Calculations on the intermetallic CuSn2(001) surface (space group Pnma) (5.9 Å film) with DFT (r2SCAN) yield an E_surf of 0.35 J m-2. Calculations on a N(i)[0] center in La2NTe (space group Cccm) (32-atom cell) with DFT (PBEsol) yield a density of states N(E) averaged over approximately EF ± 0.4 eV of 0.433 states/eV per atom. With DFT (r2SCAN), we obtain for the (001) face of potassium uranium oxide (K2UO4) (space group I4/mmm) (19.8 Å film) an E_surf of 0.23 J m-2. Calculations on a (0001) film of intermetallic CaAu3Zn3 (about 10 Å thick (on the ordered crystal's own axes), with Ba for the outermost Ca) with HSE03 yield an E_vac − EF of 2.36 eV. Calculations on a V(N)[0] center in zirconium indium nitride (Zr4InN) (space group P2/m) (24-atom cell) with r²SCAN+rVV10 yield a density of states N(E) averaged over approximately EF ± 0.4 eV of 0.763 states/eV per atom. Calculations on the intermetallic CoNi5(11-20) surface (space group P-6m2) (3.7 Å film) with hybrid DFT (HSE06) (remark: doubtful: the run may have ended in a false, metastable or unconverged electronic or spin state) yield a density of states N(E) averaged over approximately EF ± 0.2 eV of 0.232 states/eV per atom, a degree of spin polarisation around EF of 12.06 % and a highest spin moment of any atom of 2.248 Bohr magnetons. With hybrid DFT (HSE06), we obtain for the La6NO5(010) surface (space group C2/m) (16.3 Å film) an E_vac − EF of 2.84 eV. With mBEEF, we obtain for intermetallic Co3Ag2Cu3 (space group P3m1) a density of states N(E) averaged over approximately EF ± 0.4 eV of 0.584 states/eV per atom, a degree of spin polarisation around EF of -51.27 % and a highest spin moment of any atom of 1.971 Bohr magnetons. With DFT (PBEsol), we obtain for the (10-10) face of vanadium molybdenum silicide (V3Mo3Si2) (space group R32) (3.9 Å film) a density of states N(E) averaged over approximately EF ± 0.2 eV of 1.016 states/eV per atom. Calculations on Sb2SeTe2 (space group P2/m) with r²SCAN+D3(BJ) yield a reciprocal of the direction-averaged inverse hole effective mass of 0.175 m₀, a GH of 17.43 GPa, an E_VRH of 43.23 GPa and a VRH Poisson's ratio of 0.240. Calculations on an Ir(Mg) center in wurtz-stannite Cu2MgS4Si (1 in 4) with DD-r²SCANH yield a calculated largest energy gap near the Fermi level of 1.399 eV, a calculated energy of the lowest unoccupied state relative to the highest occupied state of 1.399 eV, a total spin magnetic moment of the cell of 1 Bohr magnetons and a highest spin moment of any atom of 0.581 Bohr magnetons. Measurements on undoped Cu2MgS4Si (Pmn21) find a band gap of 3.2 eV (powder, UV/Vis/NIR diffuse reflectance). Calculations on Ta7W (space group P-4m2) with DFT (PBEsol) yield a density of states N(E) averaged over approximately EF ± 0.4 eV of 1.061 states/eV per atom and a ΔE_mix vs. Pm-3n W and Pm-3n Ta of 6.333 meV/atom. With mBEEF, we obtain for a Hf(Sr) center in strontium cobalt palladium nitride (Sr2CoPdN) (space group P4/mmm) (1 in 12) (remark: doubtful: it includes the strain energy of another functional's geometry) a substitution energy of -0.34 eV. With hybrid DFT (HSE06), we obtain for Cd8S6SeTe (space group Pm) a formation energy of -0.70 eV atom⁻¹. With PET-OMAD-S (machine-learned potential), we obtain for a Bi(Mo) center (site 1 of 2) in tantalum tungsten molybdenum selenide (TaWMo2Se8) (space group Cm) (1 in 4) (remark: doubtful: it includes the strain energy of another functional's geometry) a substitution energy of 4.66 eV. With DFT (PBEsol), we obtain for the (11-20) face of titanium vanadium indium carbide (TiVInC) (space group P6_3mc) (7.6 Å film) an E_vac − EF of 3.72 eV. Calculations on P substituting for Si (site 8 of 9) in Sn6GeSi9 (space group Cm) (1 in 27) with vdW-DF3-opt2 (remark: doubtful: it includes the strain energy of another functional's geometry) yield a substitution energy of 0.35 eV. With hybrid DFT (HSE06), we obtain for L21 AlPd2Ti a calculated bandgap energy of 0.00 eV. Calculations on MoB3 (space group R-3m) with DFT-LDA yield a density of states N(E) averaged over approximately EF ± 0.4 eV of 0.118 states/eV per atom. Calculations on Cd3S3TeZn (space group R3m) with PET-MAD-S 1.6 (machine-learned potential) (remark: without LO-TO splitting) yield a maximum zone-center phonon frequency (no LO-TO splitting) of 275 1/cm. With DFT-LDA, we obtain for a (001) film of intermetallic RhPt2 (about 12 Å thick, with Pd for the outermost Pt) an E_vac − EF of 5.32 eV. With MACE-MPA-0 (machine-learned potential), we obtain for intermetallic Ba3Au4Cu2 (space group C2/m) a formation energy of -0.54 eV atom⁻¹. Calculations on a V(Se)[0] center (site 1 of 4) in CdSe4TeZn4 (space group Cm) (30-atom cell) with DFT (r2SCAN) yield a total spin magnetic moment of the cell of 0.000 Bohr magnetons and a highest spin moment of any atom of 0.000 Bohr magnetons. With rVV10, we obtain for MnPt2Se6 (space group C2/m) a formation energy of -0.35 eV atom⁻¹.